{"formula": "InLa₂ScO₆", "sg": "No. 146", "xc": "PBE", "conduction-band effective mass [m_0]": 0.65}
{"formula": "Li2CoRhO4", "sg": "C2/m", "xc": "HSE03", "theoretical direct band gap [eV]": 2.912}
{"formula": "bcc cobalt", "xc": "PBEsol", "remark": "doubtful: the cell is unstable against strain in DFT", "elastic stiffness constant C11 [GPa]": 202.9, "elastic stiffness constant C12 [GPa]": 254.8, "elastic stiffness constant C44 [GPa]": 153.3}
{"formula": "NiAs-type SnPt", "sg": "No. 194", "case": "-1% [112̄0] uniaxial strain", "xc": "MACE-MPA-0 (machine-learned potential)", "remark": "without LO-TO splitting", "maximum zone-center phonon frequency (no LO-TO splitting) [cm-1]": 162}
{"formula": "rock-salt ZrN", "sg": "Fm-3m", "xc": "PBEsol", "DOS within ~0.2 eV of E_F [states/eV per atom]": 0.325, "Fermi-surface average of v_F [10⁵ m/s]": 10.38, "Hill shear modulus [GPa]": 161.9, "VRH Young's modulus [GPa]": 404.9, "elastic stiffness constant C11 [GPa]": 589.5, "elastic stiffness constant C12 [GPa]": 110.1, "observed": "shear modulus 157 GPa (cubic rocksalt), Young's modulus 510 GPa (fcc), C11 471 GPa (rock salt), C12 88 GPa (rock salt)"}
{"formula": "HfSnO4", "sg": "Cmmm", "case": "at 5 GPa", "xc": "PET-OMat-S (machine-learned potential)", "mean atomic volume [Å³ per atom]": 12.4}
{"formula": "HgNiF₃", "sg": "No. 221", "case": "without spin polarization", "xc": "PBE", "remark": "doubtful: it includes the strain energy of another functional's geometry", "total energy relative to the FM-initialised calculation [meV per Ni atom]": 481.8}
{"formula": "LaTeCl", "sg": "No. 186", "xc": "PBE0@PBE", "theoretical direct band gap [eV]": 4.298}
{"formula": "AlGaN₂", "sg": "No. 156", "case": "ε_biax = +1% in the (0001) plane", "xc": "SevenNet-l3i5 (machine-learned potential)", "strain energy [meV/atom]": 2.820, "mean biaxial stress (tension positive) [GPa]": 3.986}
{"formula": "Cd₃S₂Te", "sg": "No. 156", "case": "ε_biax = -1% in the (0001) plane", "xc": "Stillinger-Weber (force field)", "lowest zone-center optical phonon frequency (negative if imaginary) [cm-1]": 58.43}
{"formula": "zinc-blende gallium(III) phosphide", "xc": "LDA", "Poisson's ratio from the Hill-averaged bulk and shear moduli": 0.245, "Vickers hardness H_V from an empirical formula [GPa]": 8.387, "longitudinal sound velocity v_l (polycrystalline) [km s⁻¹]": 6.214, "shear sound speed (polycrystalline) [km s⁻¹]": 3.610, "Debye temperature (elastic) [K]": 442.2, "observed": "Poisson's ratio 0.31 (single crystal), nanoindentation hardness 12.5 GPa, longitudinal speed of sound 6.32 km/s (298 K), transverse speed of sound 3.75 km/s, Debye temperature 446 K (sphalerite)"}
{"formula": "In2ScAlN4", "sg": "R3m", "xc": "PBEsol", "remark": "doubtful", "hole conductivity effective mass (directional harmonic mean) [m_0]": 0.604}
{"formula": "CrTa₂N₃", "sg": "No. 174", "xc": "PBEsol", "DOS within ~0.2 eV of E_F [states/eV per atom]": 0.363, "DOS spin polarization near E_F [%]": 69.58, "highest spin moment of any atom [μ_B]": 1.300}
{"formula": "V₂Ba₄O₇", "sg": "No. 14", "xc": "PBE+U", "total magnetic moment per atom [μB/atom]": 0.00}
{"formula": "SnNi₂Hf₂", "sg": "No. 127", "xc": "PBE", "DOS within ~0.2 eV of E_F [states/eV per atom]": 0.430}
{"formula": "D03-ordered triiron aluminide", "case": "at p = 10 GPa", "xc": "LDA", "mean atomic volume [Å³ per atom]": 10.5}
{"formula": "In₂Ba", "sg": "No. 129", "case": "-1.5% [110] uniaxial strain", "xc": "PET-OMAD-S (machine-learned potential)", "lowest zone-center optical phonon frequency (negative if imaginary) [cm-1]": 43.42}
{"formula": "cesium silver antimony chloride double perovskite", "sg": "No. 225", "case": "ε_biax = +2% in the (110) plane", "xc": "PET-OMAD-S+D3(BJ) (machine-learned potential)", "strain energy [meV/atom]": 3.210, "mean biaxial stress (tension positive) [GPa]": 0.883}
{"formula": "marcasite-type RuSb2", "sg": "Pnnm", "xc": "r2SCAN", "remark": "without LO-TO splitting", "maximum zone-center phonon frequency (no LO-TO splitting) [cm-1]": 244}
{"formula": "Sc4InN5", "sg": "C2/m", "case": "+1% biaxial strain in the (001) plane", "xc": "SevenNet-l3i5 (machine-learned potential)", "strain energy [meV/atom]": 2.743, "mean biaxial stress (tension positive) [GPa]": 3.638}
{"formula": "Sc₂O₂Se", "sg": "No. 139", "xc": "MACE-MPA-0 (machine-learned potential)", "Hill shear modulus [GPa]": 30.00, "VRH Young's modulus [GPa]": 80.52, "elastic stiffness constant C11 [GPa]": 213.2, "elastic stiffness constant C12 [GPa]": 47.01, "elastic stiffness constant C13 [GPa]": 29.44, "elastic stiffness constant C33 [GPa]": 144.8}
{"formula": "Zn6SSe5", "sg": "R3", "xc": "SevenNet-l3i5 (machine-learned potential)", "Hill shear modulus [GPa]": 22.52, "VRH Young's modulus [GPa]": 59.96, "elastic stiffness constant C11 [GPa]": 90.64, "elastic stiffness constant C12 [GPa]": 48.17, "elastic stiffness constant C13 [GPa]": 36.31, "elastic stiffness constant C33 [GPa]": 110.5}
{"formula": "LaP₃O₈", "sg": "No. 8", "xc": "MACE-MPA-0 (machine-learned potential)", "lowest zone-center optical phonon frequency (negative if imaginary) [cm-1]": -523.7}
{"formula": "TiHfS₄", "sg": "No. 164", "case": "ε_biax = -1% in the (0001) plane", "xc": "PBE", "remark": "doubtful: the gap is so narrow that the bands may be crossed or inverted", "theoretical bandgap [eV]": 0.09}